Task: estimate the PBE result for LiFe6Ge4 (R-3m).
Answer: unit-cell parameter a 5.015 Å and lattice parameter c 19.65 Å
When it is measured, a = 5.052, c = 19.675 Å (powder X-ray diffraction).

Task: estimate the PBE result for Er4Co3Ga16 (P4/mmm).
Answer: unit-cell parameter a 6.006 Å and lattice parameter c 11.06 Å

Task: estimate the PBE result for orthorhombic GePt.
Answer: unit-cell parameter a 5.823 Å, b 3.743 Å, lattice parameter c 6.181 Å, density ρ 13.20 g/cm³, mean NN distance 2.510 Å and distance from platinum to the closest atom in its first coordination shell 2.510 Å
When GePt (Pnma) is measured, a = 5.719, b = 3.697, c = 6.084 Å (diffraction, on the paper's own axes).

Task: estimate the LDA result for Li2SnMoO6 (R-3) (-4.5% biaxial strain in the (0001) plane).
Answer: unit-cell parameter a 4.814 Å, lattice parameter c 14.44 Å, density ρ 5.581 g/cm³, mean NN distance 1.876 Å, distance from oxygen to the closest atom in its first coordination shell 1.855 Å and longest O–X distance (X = first-shell neighbor) 2.031 Å